Within hybrid DFT (HSE06), Pb5CdSeTe5 [P3m1, No. 156] is found to have a calculated direct band gap of 1.211 eV and a hole effective mass (harmonic mean over directions) of 0.214 mₑ. Within DFT-LDA, C18H4F4N4S4 [P-1, No. 2] (P = 3 GPa) is found to have a calculated direct band gap of 1.334 eV. GeSi4C5 [P3m1, No. 156] was studied in GW (G₀W₀@r2SCAN), where its calculated direct band gap equals 4.133 eV. PdTe2Br6 [P-1] was studied in HSE06+D3(BJ), where its calculated direct band gap equals 2.310 eV and its hole effective mass (harmonic mean over directions) equals 1.333 mₑ. Within hybrid DFT (HSE06), Tl2Te5 [C2/m, No. 12] (remark: doubtful) is found to have a calculated direct band gap of 0.751 eV. Within hybrid DFT (HSE06), KNbO3 [Pm-3m] (at 16 GPa) is found to have a calculated direct band gap of 3.725 eV. moganite (silicon dioxide) ([010]–[001] shear strain: +4.5%) was studied in hybrid DFT (HSE06), where its calculated direct band gap equals 7.968 eV. In the lab, unstrained SiO2 (P42/mnm) shows an optical gap of 8.75 eV (single crystal, 290 K, optical absorption threshold). Within vdW-DF-C09, In5AlP5As [P3m1, No. 156] (at the lattice parameters of In5AlP5Sb) is found to have a calculated direct band gap of 0.261 eV. CuPt-ordered Ga2PAs (P = 0.5 GPa) was studied in PBEsol+SOC, where its calculated direct band gap equals 0.933 eV. When GaP0.5As0.5 (alloy, F-43m) is measured, the smallest direct gap is 2.04 eV (polycrystal, 1e+17 carriers per cm³, 300 K, electroreflectance). C38H22 [P2_1/c, No. 14] (P = 2 GPa) was studied in GW (G₀W₀@PBEsol), where its calculated direct band gap equals 2.516 eV. Within hybrid DFT (HSE06), B5PAs3Sb [R3m, No. 160] (+2% (10-10) biaxial strain) is found to have a calculated direct band gap of 2.158 eV, an energy relative to the unstrained structure of 12.04 meV/atom and a mean in-plane stress (negative in compression) of 6.705 GPa. C24H10F24N10Rh2 [P-1, No. 2] (P = 0.5 GPa) was studied in HISS, where its calculated direct band gap equals 5.290 eV.